Simulation summary

[revPBE] RuRh (space group P3m1), on the lattice of RuCo: density of states within about 0.2 eV of the Fermi level = 0.880 states/eV per atom
[DFT-PBE] BiI₃ (space group P3̄1m, #162) (remark: doubtful: it includes the strain energy of another functional's geometry): energy of formation = -0.6 eV per atom [experimental value: BiI3 (R-3): formation enthalpy -150 kJ/mol (at 298 K)]
[WC] Ti₂CrN₃ (space group P3̄m1, #164), strained +6.75% in shear between [11̄00] and [0001]: density of states within about 0.2 eV of the Fermi level = 0.470 states/eV per atom, spin polarisation near the Fermi level = 14.81 %, largest spin moment on one atom = 2.253 μB
[HSE06@PBE] Ge₅HfN₈ (space group Pm, #6): calculated smallest direct gap = 2.892 eV
[DFT (LDA)] Ga3Ge (space group C2/m): volume = 18 Å³ per atom
[rev-vdW-DF2] PtS (space group P42/mmc), +3% biaxial strain in the (100) plane, other dimensions held (remark: without LO-TO splitting): top optical phonon = 412 cm⁻¹
[MACE-MPA-0+D3(BJ) (machine-learned potential)] Sc₄In₂GaAlN₈ (space group Cm, #8): volume = 11 Å³ per atom
[PBE+U] Ti2NbVO8 (space group Cm): net moment = 0.2 μB per atom